DFT results

Y2NbS5 (space group P1) by r²SCAN+rVV10 → atomic volume 19.9 A^3/atom
VO2F (space group C2/m) by r²SCANh → atomic volume 11.2 A^3/atom
SrLaFeTiBN3 (space group P4/nmm) by DFT (PBEsol) → atomic volume 13.4 A^3/atom
AlBeBO4 (space group Pc, #7) by DFT (r2SCAN) → atomic volume 8.6 A^3/atom
Sn2AlSe5F (space group Cmmm, #65) by r²SCAN+rVV10 → atomic volume 26.9 A^3/atom
InSbO3 (space group C2/c) by r²SCAN+rVV10 → atomic volume 14.3 A^3/atom
ZnSiO3 (space group P2_12_12_1, #19) by DFT (r2SCAN) → atomic volume 12.7 A^3/atom; vs measured: ZnSiO3 (C2/c): volume 11.05 Å³/atom (diffraction)
FeCsO2 (space group Pnma, #62) by r²SCAN+U → atomic volume 18.9 A^3/atom
GeNbO4 (space group I4_1md, #109) by DFT (r2SCAN) → atomic volume 10.6 A^3/atom
LaHfNbO5 (space group P42/m) by DFT (r2SCAN) → atomic volume 13.5 A^3/atom
Nb7Ge (space group Pmna) by DFT (r2SCAN) → atomic volume 17.7 A^3/atom
Nb5N2 (space group P-1, #2) by DFT (r2SCAN) → atomic volume 14.3 A^3/atom